Calculated properties

When trigonal CaMgAsH [No. 156] is calculated with r2SCAN, of the electrons alone, at long wavelengths, the refractive index n is 2.640 and the birefringence Δn is 0.061.
We ran r2SCAN, of the electrons alone on Ba2Sr2Ti3GeO12 [R-3m] and found that its refractive index n is 2.205 and its birefringence Δn is 0.020.
When tetragonal MgIn₂SiP₄ [No. 121] is calculated with r2SCAN, of the electrons alone, at long wavelengths, the refractive index n is 2.936 and the birefringence Δn is 0.042.
When β-LiAsSe₂ is calculated with r2SCAN, of the electrons alone, the refractive index n is 3.075 and the birefringence Δn is 0.653.
We ran r2SCAN, of the electrons alone, at long wavelengths on cubic MgZrCl₆ [No. 225] and found that its refractive index n is 1.710 and its birefringence Δn is 0.000.
When CsAlO2 [Fd-3m] is calculated with r2SCAN, of the electrons alone, at long wavelengths, the refractive index n is 1.754 and the birefringence Δn is 0.000.
When monoclinic Sr₂(CO₃)F₂ [No. 8] is calculated with r2SCAN, of the electrons alone, at long wavelengths, the refractive index n is 1.554 and the birefringence Δn is 0.090.
We ran r2SCAN, of the electrons alone, at long wavelengths on orthorhombic RbNaMg₂F₆ [No. 25] and found that its refractive index n is 1.418 and its birefringence Δn is 0.005.
When garnet-type Na₃Li₃Sc₂F₁₂ is calculated with r2SCAN, of the electrons alone, at long wavelengths, the refractive index n is 1.415 and the birefringence Δn is 0.000.
We ran r2SCAN, of the electrons alone, at long wavelengths on orthorhombic KAsH₂ [No. 44] and found that its refractive index n is 1.817 and its birefringence Δn is 0.207.
We ran r2SCAN, of the electrons alone, at long wavelengths on monoclinic Sr₂LuNbO₆ [No. 14] and found that its refractive index n is 2.082 and its birefringence Δn is 0.009.
When Ba3Sc2O5S [P4/mmm] is calculated with r2SCAN, of the electrons alone, at long wavelengths, the refractive index n is 2.110 and the birefringence Δn is 0.017.
When 2H-copper(I) aluminate [No. 194] is calculated with r2SCAN, of the electrons alone, the refractive index n is 2.292 and the birefringence Δn is 0.359.
When monoclinic calcium metaborate [No. 15] is calculated with r2SCAN, of the electrons alone, at long wavelengths, the refractive index n is 1.653 and the birefringence Δn is 0.137.
When monoclinic sodium metastannate [No. 12] is calculated with r2SCAN, of the electrons alone, at long wavelengths, the refractive index n is 1.792 and the birefringence Δn is 0.139.
We ran r2SCAN, of the electrons alone on cubic Cd₃BeTe₄ [No. 215] and found that its refractive index n is 2.728 and its birefringence Δn is 0.000.
When orthorhombic lanthanum gallate [No. 74] is calculated with r2SCAN, of the electrons alone, at long wavelengths, the refractive index n is 2.157 and the birefringence Δn is 0.052.
When rhombohedral KSr₃TaO₆ [No. 167] is calculated with r2SCAN, of the electrons alone, at long wavelengths, the refractive index n is 1.909 and the birefringence Δn is 0.026.
In the lab, YAl3(BO3)4 (R32) shows a refractive index of 1.7553 (at 1064 nm, in the basal plane) and a size of the birefringence of 0.0684 (at 1064 nm). When YAB (yttrium aluminum borate) is calculated with r2SCAN, of the electrons alone, at long wavelengths, the refractive index n is 1.755 and the birefringence Δn is 0.074.
When monoclinic Rb₃LuGe₃O₉ [No. 5] is calculated with r2SCAN, of the electrons alone, at long wavelengths, the refractive index n is 1.656 and the birefringence Δn is 0.013.
When wurtz-stannite Cu₂HgSiSe₄ is calculated with r2SCAN, of the electrons alone, at long wavelengths, the refractive index n is 3.242 and the birefringence Δn is 0.125.
We ran r2SCAN, of the electrons alone, at long wavelengths on rhombohedral Ba₂BiSbO₆ and found that its refractive index n is 2.214 and its birefringence Δn is 0.031.
We ran r2SCAN, of the electrons alone, at long wavelengths on tetragonal Na₂BeSiO₄ [No. 82] and found that its refractive index n is 1.591 and its birefringence Δn is 0.014.
When rhombohedral lithium hexafluoroantimonate(V) [No. 148] is calculated with r2SCAN, of the electrons alone, at long wavelengths, the refractive index n is 1.424 and the birefringence Δn is 0.001.
In the lab, KN3 (I4/mcm) shows a size of the birefringence of 0.14 (at 589 nm, approximate value). When tetragonal KN3 [I4/mcm] is calculated with r2SCAN, of the electrons alone, at long wavelengths, the refractive index n is 1.575 and the birefringence Δn is 0.222.
When tetragonal cesium tin tribromide is calculated with r2SCAN, of the electrons alone, the refractive index n is 2.382 and the birefringence Δn is 0.124.
We ran r2SCAN, of the electrons alone, at long wavelengths on tetragonal lithium strontium germanate [No. 121] and found that its refractive index n is 1.755 and its birefringence Δn is 0.022.
When rhombohedral scandium carbodiimide [No. 167] is calculated with r2SCAN, of the electrons alone, at long wavelengths, the refractive index n is 2.080 and the birefringence Δn is 0.713.
We ran r2SCAN, of the electrons alone, at long wavelengths on tetragonal potassium tetracyanothallate(III) [No. 88] and found that its refractive index n is 1.524 and its birefringence Δn is 0.016.
When CaMg2GaN3 [P63/mmc] is calculated with r2SCAN, of the electrons alone, at long wavelengths, the refractive index n is 2.562 and the birefringence Δn is 0.449.
When NaLiBeF4 [Pnma] is calculated with r2SCAN, of the electrons alone, at long wavelengths, the refractive index n is 1.343 and the birefringence Δn is 0.010.
We ran r2SCAN, of the electrons alone, at long wavelengths on rhombohedral SrPbO₂ [No. 166] and found that its refractive index n is 2.344 and its birefringence Δn is 0.154.